Computed values

| compound | symmetry | system | method | average volume per atom [Å3/atom] | experiment |
|---|---|---|---|---|---|
| YAl3O6 | R3 | - | MACE-MPA-0 (machine-learned potential) | 9.9 | - |
| Co2Ni | Cm | +2% uniaxial strain along [001] | PBEsol | 10.4 | - |
| PdNi | R-3m | +1.5% biaxial strain in the (0001) plane | PBEsol | 12.9 | - |
| NbW3 | Fm-3m | - | SevenNet-l3i5 (machine-learned potential) | 16.7 | - |
| NbWCo6 | P-6m2 | - | PBEsol | 11.3 | - |
| LiGaIr4O8 | F-43m | - | MACE-MPA-0 (machine-learned potential) | 11.3 | - |
| CsLaS2 | R-3m | - | PBE | 33.1 | - |
| Ti2CN | Pmmn | +1.6% uniaxial strain along [100] | MACE-MPA-0 (machine-learned potential) | 9.9 | - |
| SiO2 (silica) | P212121 | - | non-SCC DFTB (tight binding) | 13.5 | volume = 15.57 Å³/atom (diffraction) |
| CsCuI3 | C2221 | - | PBEsol | 36.1 | - |
| Ta3Nb4WC4 | P3m1 | - | PBEsol | 13.5 | - |
| AuAlHf2O6 | Pmm2 | at 5 GPa | PBEsol | 12.5 | - |